DFT results

Mn3 P1 (I-4), -1.6% [001] uniaxial strain / r2SCAN meta-GGA / density of states within about 0.4 eV of the Fermi energy: 0.576 states/eV per atom / near-EF spin polarization: -18.17 % / largest local magnetic moment (spin contribution): 3.407 μB
TiVO4 (Pmc21), on the lattice of NbVO4 / DFT-LDA / density of states within about 0.4 eV of the Fermi energy: 0.440 states/eV per atom / near-EF spin polarization: 76.41 % / largest local magnetic moment (spin contribution): 0.934 μB
1T-silicon ditelluride (P-3m1), +2.4% [1-100] uniaxial strain / r²SCAN+D3(BJ) / density of states within about 0.2 eV of the Fermi energy: 0.396 states/eV per atom / mean magnitude of the group velocity on the Fermi surface: 4.955 10⁵ m/s / elastic strain energy: 2.690 meV/atom / stress along the uniaxial loading direction (positive for tension): 1.371 GPa
body-centered tetragonal indium / PBEsol+D3 / volume: 25 A^3/atom [experiment: volume = 26.02 Å³/atom (diffraction)]
As2 B7 In1 P6 (P3m1), (0001) in-plane biaxial strain of +0.8% / r²SCAN+D3(BJ) / volume: 14 A^3/atom
HfSn2S6, sheet, +4.8% biaxial strain in its plane / SCAN / calculated direct band gap: 1.473 eV
Mo1 Nb3 Ru2 (P4/mmm), -1.5% [001] uniaxial strain / r2SCAN meta-GGA / elastic strain energy: 3.772 meV/atom / stress along the uniaxial loading direction (positive for tension): -4.682 GPa
TaRu (P4/mmm) / HSE06 hybrid DFT / density of states within about 0.2 eV of the Fermi energy: 0.648 states/eV per atom / mean magnitude of the group velocity on the Fermi surface: 7.780 10⁵ m/s